Cd<sub>4</sub>TeSe<sub>2</sub>S [No. 121] by HSE06 -> theoretical minimum direct band gap 1.56 eV
Ag2BeSnS4 [I-42m] by r²SCAN+rVV10 -> theoretical minimum direct band gap 0.77 eV
LaNd3O6 [R-3] by HSE06 (remark: 4f levels left out) -> theoretical minimum direct band gap 5.02 eV
chalcopyrite MgSiAs<sub>2</sub> by HSE06 -> theoretical minimum direct band gap 1.81 eV, theoretical band gap with SOC 1.76 eV [experiment: band gap 1.83 eV]
Mg<sub>2</sub>PN<sub>3</sub> [No. 36] by HSE06 -> theoretical minimum direct band gap 5.80 eV
Ca4SeS3 [Pm-3m] by HSE06 -> theoretical minimum direct band gap 3.29 eV
monoclinic Na<sub>2</sub>B<sub>12</sub>H<sub>12</sub> by HSE06 -> theoretical minimum direct band gap 6.83 eV
CrVO4-type InPO<sub>4</sub> by HSE06 -> theoretical minimum direct band gap 4.75 eV
natroxalate (Na<sub>2</sub>C<sub>2</sub>O<sub>4</sub>) by HSE06 -> theoretical minimum direct band gap 5.14 eV
SbO(PO4) [C2/c] by HSE06 -> theoretical minimum direct band gap 4.84 eV
Mg<sub>2</sub>SrP<sub>2</sub> [No. 164] by HSE06 -> theoretical minimum direct band gap 2.99 eV, theoretical band gap with SOC 2.08 eV
PdCr2O6 [Pnnm] by HSE06 -> theoretical minimum direct band gap 2.18 eV, theoretical band gap with SOC 2.16 eV